First-principles data

Formula & Symmetry & Theory & Result & experiment \\
\hline
Y3Mg2Zn & No. 123 & r²SCAN & ratio of absorption cross-section to particle volume for a small sphere suspended in water at wavelengths of 400 to 700 nm 20 μm²/μm³; ratio of absorption cross-section to particle volume for a small sphere suspended in water at wavelengths of 700 to 1350 nm 6.2 μm²/μm³ & - \\
HfTiIrPd & No. 216 & r²SCAN & Hf 5d PDOS at EF (states/eV/Hf atom) 0.65; Ti 3d PDOS at EF (states/eV/Ti atom) 1.65; Ir 5d PDOS at EF (states/eV/Ir atom) 0.46; Pd 4d PDOS at EF (states/eV/Pd atom) 0.34 & - \\
Y3RhIr2InSn2 & No. 38 & r²SCAN & electron occupation of the 5s subshell per indium atom 1.1; mean energy of the filled indium 5s states measured from the Fermi level -5.99 eV; electron occupation of the 5p subshell per indium atom 2.1; mean energy of the filled indium 5p states measured from the Fermi level -2.64 eV; electron occupation of the 5s subshell per tin atom 1.3; mean energy of the filled tin 5s states measured from the Fermi level -7.95 eV & - \\
Ca3Au4Zn2Sn2 & No. 164 & r²SCAN & energy width ΔE of the hyperbolic window 0.00 eV; mean ε2 over 800–2500 nm (interband only, no Drude term) 22 & - \\
wurtzite-derived Mg2PN3 & - & r²SCAN & r2SCAN band gap without spin-orbit coupling 4.30 eV & band gap 5.0 eV (powder, diffuse reflectance) \\
LiAl(CN2)2 & No. 60 & r²SCAN & bulk modulus 105 GPa & - \\
MgGa2HfO6 & No. 146 & r²SCAN & electric field gradient (EFG) Vzz at magnesium nuclei 0.61 ×10²¹ V/m²; Mg-site field-gradient asymmetry parameter 0.00; Mg NQCC (absolute value) 2.92 MHz; highest Mg NQR frequency 0.876 MHz; electric field gradient (EFG) Vzz at hafnium nuclei 18.4 ×10²¹ V/m²; Hf-site field-gradient asymmetry parameter 0.00 & - \\
PmTm3S6 & P21/m & r²SCAN & valence-band separation Ev1 − Ev2 0.33 eV & - \\
Hf3NbZn12 & No. 123 & r²SCAN & volume per atom 15.7 Å³ per atom & - \\
Rb3LaDy2Te6 & No. 12 & r²SCAN+rVV10 & electron occupation of the 5s subshell per tellurium atom 1.7; occupied Te 5s band center relative to the valence band maximum -9.88 eV; electron occupation of the 5p subshell per tellurium atom 4.8; occupied Te 5p band center relative to the valence band maximum -1.51 eV & - \\
VIrGe & F-43m & r²SCAN & distance to the convex hull 0.0 meV/atom; cohesion energy 5.79 eV atom⁻¹; density ρ 10.77 g/cm³; heat of formation with spin-orbit effects included -0.556 eV atom⁻¹ & - \\
Ti2VCo3 & P4/mmm & r²SCAN & interband contribution to ε2 at 3 eV 33; interband contribution to ε2 at 5 eV 9.4 & - \\
K3Ti2Cl9 & No. 36 & r²SCAN+U+rVV10 & separation of the two highest valence bands in the VBM spin channel 0.07 eV & - \\
CaSe2 & No. 205 & r²SCAN+rVV10 & electron effective mass m* 1.90 m_e & - \\
Rb2ZnTiS4 & No. 70 & HSE & calculated bandgap energy 3.46 eV & - \\
Ag4AuF5 & Immm & r²SCAN & volume dependence of the magnetic moment, ∂ln m/∂ln V -1.14; bulk modulus B 54.0 GPa & - \\